compound, symmetry, experiment, functional, formation energy from the elements [eV atom⁻¹]
CsTiVF6, Imma, -, r²SCAN, -3.38
KFe2As2, I4/mmm, -, r²SCAN, -0.36
CsCuCl3, P-3, -, r2SCAN+rVV10, -1.35
Ag7CuAs4O14Cl, Cc, -, r²SCAN, -0.87
La2CuRhO6, R-3, -, r2SCAN+rVV10, -2.38
V6BeSn, Pm-3, -, GGA-PBE, 0.04
LiCuNbBr7, C2, -, r2SCAN+rVV10, -1.01
KBeSb, P-6m2, -, r²SCAN, -0.36
Ni5Cu4Be3, P4/mmm, -, r²SCAN, -0.22
BaMgMn4As4, I-4m2, -, r²SCAN, -0.77
Mn2FeAsO6, R3, -, PBE0, -1.70
Cs2SnI3Br3, Pmn2_1, -, r2SCAN+rVV10, -1.26
ZrAg2Cd, Fm-3m, -, r²SCAN, -0.10
β-Na2S2, -, "formation enthalpy -398 kJ/mol, or -1.03 eV/atom (powder, 298.15 K, experimental value quoted from the National Bureau of Standards tables)", r²SCAN, -1.01
ZrO2, P63/mmc, "ZrO2 (α, monoclinic, P21/c): formation enthalpy -263.04 kcal/mol, or -3.8022 eV/atom (single crystal, 298.15 K)", GGA-PBE, -3.26
CsCrBr3, P63/mmc, -, GGA-PBE, -1.13
KNiO2, C2/m, -, r2SCAN+U, -1.25
CdThF6, Cmmm, -, r²SCAN, -3.70
MgBe4CdAs4, R-3m, -, HSE, -0.23
Cr3Si-type Mo3Be, -, -, r²SCAN, 0.00
Co6Fe3S8, R-3m, -, GGA-PBE, -0.45
CsVI3, P63/mmc, -, r2SCAN+U+rVV10, -1.21
LuMoO4(OH), C2/c, -, r²SCAN, -2.50
Tl2CuScBr6, Fm-3m, -, r2SCAN+rVV10, -1.19